| Compound | Space group | System | Theory | Remark | Result | experiment |
|---|---|---|---|---|---|---|
| Si<sub>3</sub>CGe<sub>2</sub> | P3m1, no. 156 | - | PBE | - | DOS within ~0.2 eV of E<sub>F</sub> 0.131 states/eV per atom | - |
| TiPdSi2 | Pmn21 | - | LDA | - | DOS within ~0.2 eV of E<sub>F</sub> 0.425 states/eV per atom | - |
| HfSi | - | (001) film, about 8 Å thick, with Pt for the outermost Hf | PBEsol | - | DOS within ~0.2 eV of E<sub>F</sub> 0.714 states/eV per atom | - |
| LaMn<sub>2</sub>Si<sub>2</sub> | I4/mmm, no. 139 | - | revPBE | - | DOS within ~0.2 eV of E<sub>F</sub> 0.622 states/eV per atom; spin polarisation near the Fermi level -22.87 %; max. atomic spin moment m<sub>s</sub> 1.982 μ_B | ordered moment 2.4 μB (for Mn, roughly, the total moment in a canted structure, at 2 K, by neutron diffraction) |
| Mn<sub>2</sub>NiAu(110) surface | P4/mmm, no. 123 | t<sub>film</sub> = 4.2 Å | PBE | - | DOS within ~0.2 eV of E<sub>F</sub> 0.562 states/eV per atom; max. atomic spin moment m<sub>s</sub> 3.929 μ_B | - |
| CoNiSi(001) surface | Pnma, no. 62 | t<sub>film</sub> = 10.5 Å | LDA | - | DOS within ~0.2 eV of E<sub>F</sub> 0.931 states/eV per atom | - |
| TiSnSe<sub>4</sub> | C2/m, no. 12 | sheet, 1L | PW91 | - | DOS within ~0.2 eV of E<sub>F</sub> 0.214 states/eV per atom | - |
| tungsten phosphide (WP) | - | (100) film, around 8 angstroms thick, outermost phosphorus swapped out for bismuth | WC | - | DOS within ~0.2 eV of E<sub>F</sub> 0.518 states/eV per atom | - |
| indium (In) | P6<sub>3</sub>/mmc, no. 194 | - | SCAN | - | DOS within ~0.2 eV of E<sub>F</sub> 0.449 states/eV per atom; average v<sub>F</sub> 14.36 10⁵ m/s | - |
| TiMoPt<sub>2</sub>Ni<sub>2</sub>(010) surface | Cm, no. 8 | t<sub>film</sub> = 6.8 Å | LDA | - | DOS within ~0.2 eV of E<sub>F</sub> 1.088 states/eV per atom | - |
| TiNbSi2 | Immm | (100) surface, 5.4 Å film | PBE | - | DOS within ~0.2 eV of E<sub>F</sub> 0.896 states/eV per atom | - |
| Ni<sub>3</sub>Fe | - | (111) film, around 10 angstroms thick, outermost nickel swapped out for platinum | PBEsol | - | DOS within ~0.2 eV of E<sub>F</sub> 0.764 states/eV per atom; max. atomic spin moment m<sub>s</sub> 3.009 μ_B | - |
| V3S4 | P63/m | (0001) surface, 8.0 Å film | PBEsol | - | DOS within ~0.2 eV of E<sub>F</sub> 0.876 states/eV per atom | - |
| TiVWN<sub>3</sub>(010) surface | Amm2, no. 38 | t<sub>film</sub> = 5.7 Å | PBE | - | DOS within ~0.2 eV of E<sub>F</sub> 0.584 states/eV per atom | - |
| Ti<sub>2</sub>HfCN<sub>2</sub>(10-10) surface | P-3m1, no. 164 | t<sub>film</sub> = 10.7 Å | r²SCAN | - | DOS within ~0.2 eV of E<sub>F</sub> 0.320 states/eV per atom | - |
| Zr2CSn MAX phase | P63/mmc | - | PBE | - | DOS within ~0.2 eV of E<sub>F</sub> 0.403 states/eV per atom | - |
| CoFe | - | (010) film, about 10 Å thick ({110} on the underlying cubic axes) | PBE | - | DOS within ~0.2 eV of E<sub>F</sub> 0.879 states/eV per atom; spin polarisation near the Fermi level -66.40 %; max. atomic spin moment m<sub>s</sub> 2.876 μ_B | - |
| NiCu<sub>3</sub> | R-3m, no. 166 | - | LDA | - | DOS within ~0.2 eV of E<sub>F</sub> 0.496 states/eV per atom; average v<sub>F</sub> 5.624 10⁵ m/s | - |
| NiAs-type iron telluride(10-10) surface | - | t<sub>film</sub> = 10.7 Å | LDA | - | DOS within ~0.2 eV of E<sub>F</sub> 1.245 states/eV per atom; spin polarisation near the Fermi level -38.89 %; max. atomic spin moment m<sub>s</sub> 2.301 μ_B | - |
| Li2VO2F | - | (100) film, about 9 Å thick (on the ordered crystal's own axes), with Mn for the outermost V | PBEsol | - | DOS within ~0.2 eV of E<sub>F</sub> 0.185 states/eV per atom; spin polarisation near the Fermi level 3.51 %; max. atomic spin moment m<sub>s</sub> 2.679 μ_B | - |
| HfSnSe<sub>2</sub>Te<sub>2</sub> | Pm, no. 6 | sheet, 1L | PBE+D3(BJ) | doubtful | DOS within ~0.2 eV of E<sub>F</sub> 0.246 states/eV per atom | - |
| rhodium (Rh) | - | (311) film, ≈11-Å-thick layer | PBE | - | DOS within ~0.2 eV of E<sub>F</sub> 1.509 states/eV per atom | - |
| ordered Hf<sub>0.5</sub>Zr<sub>0.5</sub>C | P-6m2, no. 187 | - | PW91 | - | DOS within ~0.2 eV of E<sub>F</sub> 0.137 states/eV per atom | - |
| NbMo<sub>2</sub> | P-3m1, no. 164 | - | r²SCAN | - | DOS within ~0.2 eV of E<sub>F</sub> 0.510 states/eV per atom | - |